Simulation summary

r²SCAN run on trigonal Ti₂PbCN₂ [P3m1, #156] (remark: doubtful: the gap is so narrow that the bands may be crossed or inverted) finished: computed minimum vertical band gap = 0.852 eV
PBEsol run on beta-Ta [P4₂/mnm, #136], [001] axis strained uniaxially by -1% finished: V/N = 18.0 Å³/atom; vs measured: unstrained Ta (P-421m): volume 18.44 Å³/atom (295 K, diffraction)